RbNa2Fe3(P2O7)2Cl (C2/c): theory against experiment

Volume. Measurements give 12.99 Å³/atom (293 K, diffraction). Calculations give 13 Å³/atom with r²SCAN+U.